First-principles data

Zn₂Cd₃Se₃STe [Cm, no. 8] ([010] axis strained uniaxially by -1%) was studied in rev-vdW-DF2, where its calculated electronic band gap equals 0.15 eV.
Ag₆Mg₄SrBa [P6/mmm, no. 191] was studied in PET-OMAD-S (machine-learned potential), where its average volume per atom equals 22.7 Å³ per atom.
Zn₆AuPd₂ [P-62m, no. 189] was studied in PBEsol (remark: without LO-TO splitting), where its ω_max(Γ) equals 206 cm⁻¹.
Mg4Cd3O7 [I4/mmm] (on the lattice of Mg4Zn3O7) was studied in PBEsol, where its calculated electronic band gap equals 0.45 eV.
Within r2SCAN+rVV10, rhombohedral graphite (C) [R-3m, no. 166] (-0.8% equibiaxial strain in (0001)) is found to have an a of 2.438 Å, a unit cell dimension c of 10.01 Å, a density of 2.324 g/cc, an average distance from each atom to its closest neighbor of 1.407 Å, a min. C–1NN distance of 1.407 Å and a longest center-to-vertex distance in the C coordination polyhedron of 1.407 Å. In the lab, unstrained C (phase not stated) shows a density of 3.5 g/cm³ (293 K, higher of two allotrope values). In the lab, unstrained C (rhombohedral graphite, R-3m) shows a = 2.46, c = 10.061 Å (hexagonal axes, X-ray diffraction).
Within HSE06, In₄TlCl₂Br₃ [C2/m, no. 12] is found to have a calculated electronic band gap of 1.98 eV.
Within LDA, Ag₂AuHf [I4/mmm, no. 139] is found to have an electronic density of states near the Fermi level (within about 0.2 eV) of 0.527 states/eV per atom and a Fermi velocity averaged over the Fermi surface of 4.715 10⁵ m/s.
Within r²SCAN, HgK₂SiSe₄ [I-42m, no. 121] is found to have a low-frequency dielectric constant of 11.0.
CdMg₃O₄ [P3m1, no. 156] was studied in LDA, where its calculated minimum direct band gap equals 1.149 eV.
Within PET-OMat-S (machine-learned potential), AgCu₃Cs₄ [Pmm2, no. 25] (+2% equibiaxial strain in (001)) is found to have an average volume per atom of 41.5 Å³ per atom.
Within HSE06, Al₃CuZr₃Ge₂ [P-62m, no. 189] (remark: doubtful: the average over energy may be far from the value at the Fermi level itself, and can even change the other way) is found to have an electronic density of states near the Fermi level (within about 0.2 eV) of 0.210 states/eV per atom.
Within DD-RSH-CAM+SOC, Cd₃ZnTe₄ [P3m1, no. 156] is found to have a calculated minimum direct band gap of 1.585 eV.
Within r2SCAN+rVV10, BaAs₂Te₄ [R-3m, no. 166] is found to have a lowest optical phonon frequency at Γ (imaginary shown as negative) of 27.52 cm⁻¹.
Within PET-OMat-S (machine-learned potential), GaTa₄SiN₂ [P-6m2, no. 187] is found to have a Hill shear modulus of 75.03 GPa, a polycrystalline Young's modulus (Hill) of 201.5 GPa, an elastic tensor component C11 of 261.1 GPa, an elastic tensor component C12 of 184.6 GPa, an elastic tensor component C13 of 174.8 GPa and an elastic tensor component C33 of 349.1 GPa.
AlZnBO₄ [I-4, no. 82] (+1.6% biaxial (001) strain at constant perpendicular cell length) was studied in r²SCAN, where its strain energy Es equals 5.788 meV/atom and its average in-plane normal stress (+ tensile, − compressive) equals 5.576 GPa.
Within r2SCAN+D3(BJ), VNO₂F₆ [Cmmm, no. 65] (P = 1 GPa) (remark: doubtful) is found to have a b-axis lattice constant of 6.553 Å, a min. N–1NN distance of 1.114 Å, a longest center-to-vertex distance in the N coordination polyhedron of 1.114 Å and a (V − V0)/V0 of -4.512 %.
Within PBEsol, Cd2HgSeTe2 [Cm] is found to have a Hill shear modulus of 14.21 GPa, a polycrystalline Young's modulus (Hill) of 38.52 GPa, a Poisson's ratio (Voigt–Reuss–Hill average) of 0.356, a vL (polycrystal) of 3.116 km/s, a polycrystalline transverse sound velocity of 1.475 km/s and a Debye temperature from elastic wave velocities of 155.3 K.
Within PBEsol, Ga₂Mg₂CaN₄ [Cm, no. 8] (same cell size and shape as CaMg₂Al₂N₄) is found to have a lowest optical phonon frequency at Γ (imaginary shown as negative) of 109.9 cm⁻¹, a mean high-frequency relative permittivity of 5.945 and an isotropically averaged refractive index n(λ → ∞) of 2.438.
Within r²SCAN, cubic SnO₂ [Pa-3, no. 205] (applied [110]–[001] shear of +0.75%) (remark: without LO-TO splitting) is found to have an ω_max(Γ) of 657 cm⁻¹. As measured, unstrained SnO2 (P42/mnm) has a highest zone-centre phonon of 781 cm⁻¹ (Raman).
Within r²SCAN, ThTl2F6 [P-62m] (remark: doubtful) is found to have a reciprocal of the direction-averaged inverse hole effective mass of 1.557 m0.
SnNi₂Co₂Y [Cmmm, no. 65] was studied in rVV10, where its formation energy equals -0.20 eV atom⁻¹.
CdHgBeO₃ [Imm2, no. 44] was studied in PBEsol (remark: without LO-TO splitting), where its ω_max(Γ) equals 677 cm⁻¹.
ZrZnPb2 [P4/mmm] (at 1.5 GPa) was studied in r²SCAN, where its electronic density of states near the Fermi level (within about 0.2 eV) equals 0.599 states/eV per atom.
BaKI₃ [Cmcm, no. 63] was studied in r2SCAN+rVV10+SOC, where its formation energy equals -2.11 eV atom⁻¹.